Simulation summary

r2SCAN predicts that BaSrCa2P2O (space group I4mm) (+0.5% uniaxial deformation along [001]) has a calculated lowest direct band-gap energy E_dir of 1.147 eV.

r2SCAN+D3(BJ) gives Hf6Al3CN2 (space group C2/m) a formation energy of -1.0 eV atom⁻¹.

PBEsol gives CrNb2CN2 (space group Immm) (+3% biaxial strain in (010), no Poisson relaxation) a mean density of states in a window of roughly ±0.4 eV centred on EF of 0.484 states/eV per atom, a Γ-point frequency of the computational cell's topmost phonon branch of 676.6 cm^-1, a maximum spin magnetic moment on a single atom of 2.134 Bohr magnetons, a strain energy of 33.42 meV/atom and an average in-plane stress (tensile positive) of 15.92 GPa.

PBEsol gives Cs2Na3LiAsP (space group Pm) (remark: doubtful) a harmonic average of the effective mass of holes over crystal directions of 1.004 m₀.

r2SCAN gives Sr2IrO3 (space group Immm) (cell parameters taken from Ba2IrO3) (remark: without LO-TO splitting) a highest Γ-point phonon frequency of 695 cm^-1.

PBEsol predicts that SrMgAg (space group P4/nmm) has an ab-plane ρ × λ of 11.61 10⁻¹⁶ Ω m², a c-axis resistivity scaling figure of merit (ρ0λ) of 23.63 10⁻¹⁶ Ω m², a Poisson's ratio (Voigt–Reuss–Hill average) of 0.358, an aggregate compressional wave velocity VP of 3.275 km s⁻¹, a polycrystalline shear wave velocity of 1.541 km s⁻¹ and a Debye characteristic temperature from elastic data of 170.9 K.

WC predicts that RuAuF6 (space group R-3) (remark: not the ground state) has a net magnetization of 0.4 μB per atom.

r2SCAN gives Cs2KRbCa4Sb4 (space group I4mm) a Γ-point frequency of the computational cell's topmost phonon branch of 224.8 cm^-1 and a CsRbCa2Sb2–CsKCa2Sb2 mixing energy (P4mm endmembers as reference) of 0.109 meV/atom.

r2SCAN+D3(BJ) predicts that TiSnPtS6 (space group R3) (external pressure of 2 GPa) (remark: without LO-TO splitting) has a highest Γ-point phonon frequency of 341 cm^-1.

HSE06 gives δ-WN (-1% biaxial strain parallel to (10-10)) an atomic volume of 10 Å³/atom. Measurements on unstrained WN (P-6m2) find a volume of 10.23 Å³/atom (diffraction).

HSE03+SOC gives Ti2GeN (space group P6_3/mmc) an atomic volume of 13 Å³/atom.

HSE06 gives T′-La2CuO4 (+2% biaxial strain parallel to (110)) an atomic volume of 15 Å³/atom. Measurements on unstrained La2CuO4 (Cmce) find a volume of 13.58 Å³/atom (diffraction).

PBEsol predicts that Ta3MoGa2C2 (space group P3m1) has a softest optical mode frequency at q = 0 (negative if unstable) of 67.41 cm^-1, a phonon resistivity ρph perpendicular to c at T = 300 K of 18.07 μΩ-cm, an e-ph resistivity at 300 K (I ∥ c) of 94.63 μΩ-cm, an electron-phonon coupling parameter of 0.461 and an electron mean free path λ (300 K) of 5.887 nm.

HSE06 predicts that NiZrO3 (space group R-3) (+1.5% biaxial strain parallel to (10-10)) has an atomic volume of 12 Å³/atom.

MACE-MPA-0 (machine-learned potential) predicts that WMoSiGe3 (space group Cm) (-1% uniaxial deformation along [100]) has a softest optical mode frequency at q = 0 (negative if unstable) of 124.0 cm^-1.

PBEsol predicts that Mg4Cd2TeSe5 (space group P1) (-2% uniaxial strain along [001]) has an atomic volume of 28 Å³/atom.

r2SCAN predicts that Al4BiAsSb2 (space group R3m) has an atomic volume of 28 Å³/atom.

PBEsol predicts that Ca6SnO8 (space group Fm-3m) (external pressure of 3 GPa) has a softest optical mode frequency at q = 0 (negative if unstable) of 130.2 cm^-1, a mean phonon thermal conductivity κph at a temperature of 300 K of 9.834 W m⁻¹ K⁻¹ and a lattice thermal conductivity (κxx + κyy + κzz)/3 at 300 K with one isotope per element of 9.981 W m⁻¹ K⁻¹.

r2SCAN+D4 gives Mg2Cd3Te5 (space group I-4m2) (+2.4% uniaxial deformation along [100]) a softest optical mode frequency at q = 0 (negative if unstable) of 30.55 cm^-1, an average high-frequency dielectric constant of 6.324 and a zero-frequency electronic refractive index (directional average) of 2.515.

PET-OMat-S (machine-learned potential) predicts that In2Ga4As3Sb3 (space group P3m1) has a softest optical mode frequency at q = 0 (negative if unstable) of 26.81 cm^-1.

rev-vdW-DF2 gives BaTl2 (space group Imma) a mean density of states in a window of roughly ±0.2 eV centred on EF of 0.310 states/eV per atom.

PBEsol gives KInSiGeO6 (space group C2) an average high-frequency dielectric constant of 3.360 and a zero-frequency electronic refractive index (directional average) of 1.833.

HSE06 gives alpha-quartz SiO2 (space group P3221) (remark: without LO-TO splitting) a highest Γ-point phonon frequency of 1182 cm^-1. Experiment gives it a highest zone-centre phonon of 1157 cm⁻¹ (1.5 K, infrared reflectivity fit).

r2SCAN+rVV10 predicts that Sr2AgAuNi2Si4 (space group C222) has a formation energy of -0.4 eV atom⁻¹.